DFT results

When undoped BiI (C2/m) is measured, the band gap is 0.09 eV (ARPES).
Q: What does optB88-vdW give for S at the I position (SI) (site 2 of 2) in β-BiI (1 in every 12 substituted)?
A: The computed widest DOS gap near the Fermi level EF is 0.448 eV and the computed gap between the highest occupied and lowest unoccupied levels is 0.000 eV.

Q: What does HSE06 give for the neutral Li self-interstitial (Li(i)) in LiLa2FeO6 (R-3) (simulation box of 40 atoms) (remark: not the ground state; doubtful)?
A: The computed widest DOS gap near the Fermi level EF is 1.900 eV.

Q: What does PBEsol give for vanadium at the Mo position in Rb2MoO2S2 (C2/c) (1 in every 4 substituted)?
A: The computed widest DOS gap near the Fermi level EF is 1.762 eV and the computed gap between the highest occupied and lowest unoccupied levels is 0.283 eV.

Q: What does PBEsol give for a neutral S vacancy (site 5 of 8) in MgCd4Zn3S8 (Cm) (32-atom cell)?
A: The computed widest DOS gap near the Fermi level EF is 1.703 eV and the computed gap between the highest occupied and lowest unoccupied levels is 1.703 eV.

As measured, undoped TiS3 (P21/m) has a band gap of 0.9 eV (77 K, photocurrent spectroscopy).
Q: What does DD-RSH-CAM give for Au at the Ti position (AuTi) in TiS3 (P21/m) (1 in every 8 substituted)?
A: The computed widest DOS gap near the Fermi level EF is 0.662 eV, the computed gap between the highest occupied and lowest unoccupied levels is 0.518 eV, the total spin moment per cell is 1 μ_B and the highest spin magnetic moment among all atomic sites is 0.260 μ_B.

Q: What does N12-SX give for LaAs5 (P21/m)?
A: The computed widest DOS gap near the Fermi level EF is 0.226 eV and the computed gap between the highest occupied and lowest unoccupied levels is 0.226 eV.

Q: What does HSE06 give for a neutral vacancy on the O sublattice (VO) (site 3 of 4) in ordered Sr0.5Ca0.5UO4 (P2/m) (simulation box of 24 atoms)?
A: The computed widest DOS gap near the Fermi level EF is 1.483 eV, the computed gap between the highest occupied and lowest unoccupied levels is 0.550 eV, the total spin moment per cell is 2 μ_B and the highest spin magnetic moment among all atomic sites is 0.801 μ_B.

Task: estimate the PBEsol+D3(BJ) result for P at the O position (PO) (site 2 of 3) in GeS2O8 (C2/m) (1 in every 24 substituted).
Answer: computed widest DOS gap near the Fermi level EF 1.793 eV and computed gap between the highest occupied and lowest unoccupied levels 0.472 eV

Task: estimate the GW (G0W0@r2SCAN) result for Al at the B position (AlB) in Ba2BO3Br (P-3m1) (1 in every 6 substituted).
Answer: computed widest DOS gap near the Fermi level EF 4.869 eV and computed gap between the highest occupied and lowest unoccupied levels 4.869 eV

Q: What does r²SCAN give for LiBC2O4F2 (Cmcm)?
A: The computed widest DOS gap near the Fermi level EF is 4.218 eV and the computed gap between the highest occupied and lowest unoccupied levels is 4.218 eV.

Measurements on BaAl2O4 (P63) find an optical gap of 6.5 eV (roughly, at 10 K, by ultraviolet excitation spectroscopy, on a powder).
Task: estimate the r2SCAN0 result for As at the O position (AsO) (5-fold site) in high-temperature hexagonal BaAl2O4 (with 3.12% arsenic) (remark: doubtful).
Answer: computed widest DOS gap near the Fermi level EF 2.731 eV

Q: What does AK13 give for Ga7As5Sb2 (P1)?
A: The computed widest DOS gap near the Fermi level EF is 0.720 eV and the computed gap between the highest occupied and lowest unoccupied levels is 0.720 eV.

Task: estimate the DD-RSH-CAM result for Rb6HgS4 (P63mc).
Answer: computed widest DOS gap near the Fermi level EF 3.612 eV and computed gap between the highest occupied and lowest unoccupied levels 3.612 eV

Task: estimate the TASK result for the neutral O self-interstitial (O(i)) in orthorhombic CaHfO3 (simulation box of 40 atoms).
Answer: computed widest DOS gap near the Fermi level EF 5.289 eV and computed gap between the highest occupied and lowest unoccupied levels 5.289 eV

Experiment gives undoped BiO2 (C2/c) a band gap of 2.0 eV (powder).
Task: estimate the PBEsol result for Ir substituting for Bi (6-fold site) in bismuth dioxide (P-1) (sublattice concentration 1/12).
Answer: computed widest DOS gap near the Fermi level EF 0.350 eV and computed gap between the highest occupied and lowest unoccupied levels 0.000 eV

Q: What does HSE06 give for neutral At on the P site (AtP) in Sr2PAt (R-3m) (simulation box of 28 atoms)?
A: The computed widest DOS gap near the Fermi level EF is 1.985 eV, the total spin moment per cell is 0.000 μ_B and the highest spin magnetic moment among all atomic sites is 0.000 μ_B.

Task: estimate the HSE06+D3(BJ) result for a neutral vacancy on the Se sublattice (VSe) (site 6 of 7) in ordered In0.125Ga0.875Te0.125Se0.875 (P3m1) (simulation box of 48 atoms).
Answer: computed widest DOS gap near the Fermi level EF 0.580 eV and computed gap between the highest occupied and lowest unoccupied levels 0.580 eV

When MgSiO3 (enstatite, Pbca) is measured, the band gap is 8.8 eV (300 K, normal-incidence specular reflectance).
Q: What does TASK give for MgSiO3 post-perovskite?
A: The computed widest DOS gap near the Fermi level EF is 7.646 eV and the computed gap between the highest occupied and lowest unoccupied levels is 7.646 eV.

Experimentally, undoped LiNbO3 (R3c) has a band gap of 4.19 eV (ultraviolet reflectivity).
Task: estimate the optB88-vdW result for As at the Li position (AsLi) in ferroelectric LiNbO3 (R3c) (1 in every 8 substituted).
Answer: computed widest DOS gap near the Fermi level EF 2.277 eV and computed gap between the highest occupied and lowest unoccupied levels 0.000 eV

Q: What does vdW-DF give for CsNbCl6 (R-3m)?
A: The computed widest DOS gap near the Fermi level EF is 2.011 eV and the computed gap between the highest occupied and lowest unoccupied levels is 2.011 eV.

Task: estimate the HSE06 result for Na at the Al position (NaAl) in WAlO4 (C2/m) (1 in every 6 substituted).
Answer: computed widest DOS gap near the Fermi level EF 2.690 eV and computed gap between the highest occupied and lowest unoccupied levels 2.690 eV

Q: What does PBEsol give for a neutral vacancy on the Rb sublattice (VRb) in Rb2MnSe2 (Ibam) (simulation box of 30 atoms) (remark: not the ground state)?
A: The computed widest DOS gap near the Fermi level EF is 0.754 eV and the computed gap between the highest occupied and lowest unoccupied levels is 0.000 eV.

Task: estimate the DD-PBE0 result for Bi substituting for Hf in Hf2CN4 (P-3m1) (1 in 8) (remark: doubtful: the moment doesn't fit the electron count, so bands are partly filled on this k-mesh).
Answer: computed widest DOS gap near the Fermi level EF 2.379 eV, computed gap between the highest occupied and lowest unoccupied levels 0.000 eV, total spin moment per cell 0.750 μ_B and highest spin magnetic moment among all atomic sites 0.112 μ_B

Q: What does LDA give for a neutral vacancy on the K sublattice (VK) in KCuTe (P-6m2) (simulation box of 24 atoms)?
A: The computed widest DOS gap near the Fermi level EF is 0.575 eV and the computed gap between the highest occupied and lowest unoccupied levels is 0.000 eV.

Task: estimate the DD-RSH-CAM result for In at the Ga position (InGa) in ordered Ga0.25Al0.75As0.75Sb0.25 (Amm2) (with 12.5% indium).
Answer: computed widest DOS gap near the Fermi level EF 1.024 eV and computed gap between the highest occupied and lowest unoccupied levels 1.024 eV

Q: What does HSE06 give for I at the Se position (ISe) in ordered CdS0.25Se0.5Te0.25 (I-42m) (1 in every 8 substituted)?
A: The computed widest DOS gap near the Fermi level EF is 1.427 eV and the computed gap between the highest occupied and lowest unoccupied levels is 0.000 eV.

Task: estimate the HISS result for Si at the Al position (SiAl) (site 5 of 8) in ordered AlP0.5As0.5 (P3m1) (1 in every 32 substituted) (remark: doubtful).
Answer: computed widest DOS gap near the Fermi level EF 1.401 eV, total spin moment per cell 0.500 μ_B and highest spin magnetic moment among all atomic sites 0.083 μ_B

Q: What does HSE06 give for a neutral vacancy on the O sublattice (VO) (site 3 of 4) in MgCrP2O7 (C2) (simulation box of 33 atoms)?
A: The computed widest DOS gap near the Fermi level EF is 4.016 eV, the computed gap between the highest occupied and lowest unoccupied levels is 4.016 eV, the total spin moment per cell is 12 μ_B and the highest spin magnetic moment among all atomic sites is 3.387 μ_B.

When undoped CuTa2O6 (phase not stated) is measured, the band gap is 2.4 eV (approximate).
Task: estimate the HSE06 result for Sn at the Ta position (SnTa) in CuTa2O6 (Immm) (1 in every 8 substituted) (remark: doubtful).
Answer: computed widest DOS gap near the Fermi level EF 1.575 eV

Q: What does HSE06 give for Se at the P position (SeP) (site 3 of 3) in In6P5As (P-4m2) (1 in every 10 substituted)?
A: The computed widest DOS gap near the Fermi level EF is 0.886 eV and the computed gap between the highest occupied and lowest unoccupied levels is 0.000 eV.

Task: estimate the r2SCAN+rVV10 result for Bi at the Pb position (BiPb) (site 2 of 2) in Pb2TiSnO6 (R3) (1 in every 8 substituted).
Answer: computed widest DOS gap near the Fermi level EF 2.638 eV and computed gap between the highest occupied and lowest unoccupied levels 0.000 eV

Task: estimate the HSE06 result for a neutral Mg vacancy in RbMg4Sb3 (P4/mmm) (32-atom cell).
Answer: computed widest DOS gap near the Fermi level EF 1.080 eV and computed gap between the highest occupied and lowest unoccupied levels 0.000 eV